DFT results

1. LiAlF4, (110) film, about 9 Å thick, with Cl for the outermost F: HSE06@PBE calculated band gap 6.78 eV
2. half-Heusler LiZnN: PBE+D3(BJ) calculated band gap 0.70 eV [observed: band gap = 1.91 eV (at an unstated temperature)]
3. Li2TaNbS6 (space group R3): HSE06@PBE calculated band gap 1.75 eV
4. orthorhombic GaCl2 (space group #52): GLLB-SC calculated band gap 5.07 eV
5. OsRuAl4 (space group C2/m), (100) surface, 12.5 Å film: HSE06 hybrid DFT calculated band gap 0.00 eV
6. rhombohedral Al2PAs(11-20) (space group #160), film 5.9 angstroms in thickness: HSE06 hybrid DFT calculated band gap 0.94 eV
7. trigonal Co2Al(11-20) (space group #164), film 5.9 angstroms in thickness: r2SCAN meta-GGA calculated band gap 0.00 eV
8. tetragonal Be2SeS (space group #115): DFT (PBE) calculated band gap 2.52 eV
9. Al2In2PAs3 (space group Amm2): HSE06 hybrid DFT calculated band gap 1.65 eV
10. trigonal MgGeN2(11-20) (space group #156), film 8.0 angstroms in thickness: HSE06@PBE calculated band gap 1.98 eV [observed: MgGeN2 (Pna21): band gap = 4.28 eV (film, optical transmittance)]
11. CsMgCl3, slab model of the (11-20) surface, ~7 Å thick, indexed on the ordered crystal's axes, outermost Cl replaced by I: PBE0@PBE calculated band gap 5.15 eV
12. trigonal PbSbAsO6(11-20) (space group #149), film 10.4 angstroms in thickness: HSE06@PBE calculated band gap 3.84 eV
13. zinc blende ZnSe(110), film 16.2 angstroms in thickness: DFT (PBE) calculated band gap 1.54 eV [observed: ZnSe (F-43m): band gap = 2.7 eV (p-type)]
14. hexagonal K5AuP2 (space group #194): HSE06+D3(BJ) calculated band gap 1.24 eV
15. Sr2MgB2O6 (space group C2/m), (100) surface, 8.0 Å film: DFT (PBE) calculated band gap 3.17 eV [observed: bulk Sr2MgB2O6 (C2/m): optical gap = 7.21 eV (single crystal, UV cut-off edge in transmission)]
16. Zr2N2S (space group P63/mmc), (11-20) surface, 7.1 Å film: HSE06@PBE calculated band gap 2.69 eV [observed: Zr2N2S (P63/mmc): optical gap = 2.9 eV (film, nanostructure, 99 nm, ellipsometry)]
17. hexagonal close-packed Ir(10-10), film 14.1 angstroms in thickness: vdW-DF-C09 calculated band gap 0.00 eV [observed: bulk Ir (Fm-3m): band gap = 0 eV (a metal, no gap)]
18. tetragonal AsF5 (space group #87): HSE06 hybrid DFT calculated band gap 6.22 eV
19. PbCl2, atomically thin sheet: HSE06 hybrid DFT calculated band gap 4.07 eV
20. BeSnP2, (110) film, about 10 Å thick (on the ordered crystal's own axes): r2SCAN meta-GGA calculated band gap 0.71 eV
21. rhombohedral Al2NP(11-20) (space group #160), film 3.4 angstroms in thickness: DFT (PBE) calculated band gap 2.68 eV
22. zinc-blende CdTe (space group F-43m), (110) surface, 4.6 Å film: DFT (PBEsol) calculated band gap 1.96 eV [observed: bulk CdTe (zincblende, F-43m): band gap = 1.56 eV (300 K)]
23. trigonal HgAs2O6(11-20) (space group #162), film 9.9 angstroms in thickness: DFT (PBEsol) calculated band gap 1.81 eV
24. Na3Pb2 (space group C2/m): DFT-LDA calculated band gap 0.00 eV
25. orthorhombic Sc4AlInN6 (space group #65): B3LYP calculated band gap 1.97 eV
26. monoclinic Cd3HgZnTe5 (space group #8): PBE+D3(BJ) calculated band gap 0.48 eV
27. trigonal Cd2ZnSeTe2 (space group #156): DFT (PBEsol) (remark: doubtful: the gap is so narrow that the bands may be crossed or inverted) calculated band gap 0.13 eV
28. tetragonal ZnSnTe2 (space group #123): DFT (PBE) calculated band gap 0.00 eV
29. rhombohedral Sb2Te3 (space group R-3m), sheet, 1 layer: r2SCAN+D4 calculated band gap 0.93 eV [observed: bulk Sb2Te3 (layered quintuple-layer structure, R-3m): band gap = 0.2 eV (scanning tunneling spectroscopy)]
30. RuNi, slab model of the (101) surface, around 8 Å thick, {111} surface in the parent cubic setting, substitutional Cu on the outermost Ni sites: DFT-LDA calculated band gap 0.00 eV
31. RuNiSi4 (space group C2/m): DFT-LDA calculated band gap 0.00 eV
32. cubic LaSc3Co4Te4 (space group #215): DFT (PBE) calculated band gap 0.78 eV